According to PBE+D4, orthorhombic tridymite (silica) in C222₁, no. 20 (+4.5% uniaxial strain along [010]) (remark: doubtful) has a harmonic average of the effective mass of holes over crystal directions of 2.303 mₑ.
According to r2SCAN, Sr₂MnTeO₆ in I4/m, no. 87 (remark: not the ground state; doubtful) has a harmonic average of the effective mass of holes over crystal directions of 0.940 mₑ.
At the PBE level, Ba2SnTiO6 in Fm-3m (remark: doubtful) shows a harmonic average of the effective mass of holes over crystal directions of 1.110 mₑ.
At the rev-vdW-DF2 level, WCrO₆ in P2₁/m, no. 11 (+3% biaxial strain in the (001) plane) shows a harmonic average of the effective mass of holes over crystal directions of 1.961 mₑ, a strain-induced change in total energy of 11.29 meV/atom and a mean in-plane stress σ∥ (positive = tensile) of 4.842 GPa.
According to PBE, YAlSi2O7 in C2 (remark: doubtful) has a harmonic average of the effective mass of holes over crystal directions of 2.748 mₑ.
At the BLYP level, ordered Hf₀.₇₅Zr₀.₂₅O₂ in P4̄m2, no. 115 (+0.8% biaxial strain in the (100) plane) (remark: doubtful) shows a harmonic average of the effective mass of holes over crystal directions of 1.216 mₑ.
According to MS2, 2H-lead iodide in P3̄m1, no. 164 (-3.6% biaxial strain in the (0001) plane, other dimensions held) has a harmonic average of the effective mass of holes over crystal directions of 0.450 mₑ.
According to PBE, ordered Ge₁.₅Sn₁.₅N₄ in Imm2, no. 44 (remark: doubtful: the gap is so narrow that the bands may be inverted) has a harmonic average of the effective mass of holes over crystal directions of 0.775 mₑ.
According to r2SCAN, ZnCdSb₂O₇ in Imma, no. 74 has a harmonic average of the effective mass of holes over crystal directions of 3.035 mₑ.
According to LDA, rocksalt lithium chloride in Fm3̄m, no. 225 (at 12 GPa) has a harmonic average of the effective mass of holes over crystal directions of 0.989 mₑ.
According to PBE, SrPbTi₂O₆ in Pmm2, no. 25 (+3.6% uniaxial strain along [010]) (remark: doubtful) has a harmonic average of the effective mass of holes over crystal directions of 1.458 mₑ and a uniaxial stress σ (positive in tension) of 2.513 GPa.
According to PBEsol, ordered Ba₀.₂₅Sr₀.₇₅SiN₂ in Cm, no. 8 has a harmonic average of the effective mass of holes over crystal directions of 0.820 mₑ.
At the PBE+D3(BJ) level, AgSbCl₄ in P3m1, no. 156 shows a harmonic average of the effective mass of holes over crystal directions of 1.234 mₑ.
According to PBE+U, GaFe3O6 in R3 has a harmonic average of the effective mass of holes over crystal directions of 1.810 mₑ and a highest spin moment of any atom of 4.211 μ_B.
At the r2SCAN level, TaVO5 in P21/m (-3% uniaxial strain along [100], other dimensions held) shows a harmonic average of the effective mass of holes over crystal directions of 2.226 mₑ, a strain-induced change in total energy of 12.50 meV/atom and a uniaxial stress σ (positive in tension) of -12.14 GPa.
At the LDA level, ordered Ga₀.₅Al₀.₅N in P3m1, no. 156 shows a harmonic average of the effective mass of holes over crystal directions of 0.628 mₑ.
According to PBEsol, YInAlN₃ in P3m1, no. 156 (-1% biaxial strain in the (0001) plane) has a harmonic average of the effective mass of holes over crystal directions of 0.671 mₑ, a strain-induced change in total energy of 3.338 meV/atom and a mean in-plane stress σ∥ (positive = tensile) of -4.390 GPa.
At the PBEsol level, Mg2Zn2S3Se in P3m1 shows a harmonic average of the effective mass of holes over crystal directions of 0.415 mₑ.
At the r2SCAN level, BaAu₂O₄ in I4₁/a, no. 88 (remark: doubtful) shows a harmonic average of the effective mass of holes over crystal directions of 1.984 mₑ.
According to PBE+U, LiFeS2O8 in C2/m has a harmonic average of the effective mass of holes over crystal directions of 1.870 mₑ and a highest spin moment of any atom of 4.176 μ_B. As measured, LiFeS2O8 (P21/c) has an ordered moment of 4.33 μB (for Fe, 1.85 K, neutron powder diffraction).
According to PBEsol, ordered Hf₀.₂₅Zr₀.₇₅O₂ in P4̄m2, no. 115 (-1.6% biaxial strain in the (001) plane) (remark: doubtful) has a harmonic average of the effective mass of holes over crystal directions of 1.165 mₑ.
At the PBEsol level, ordered Cd₀.₈Hg₀.₂S in P3m1, no. 156 (+1.6% uniaxial strain along [0001]) shows a harmonic average of the effective mass of holes over crystal directions of 0.249 mₑ, a strain-induced change in total energy of 1.212 meV/atom and a uniaxial stress σ (positive in tension) of 1.081 GPa.
According to r2SCAN+rVV10, 2H-molybdenum ditelluride has a harmonic average of the effective mass of holes over crystal directions of 1.348 mₑ.
At the PBEsol level, tantalum pentoxide in Cm, no. 8 (+4.5% shear strain between [100] and [010]) shows a harmonic average of the effective mass of holes over crystal directions of 2.293 mₑ, a strain-induced change in total energy of 5.734 meV/atom and a shear component of the stress tensor of 3.082 GPa.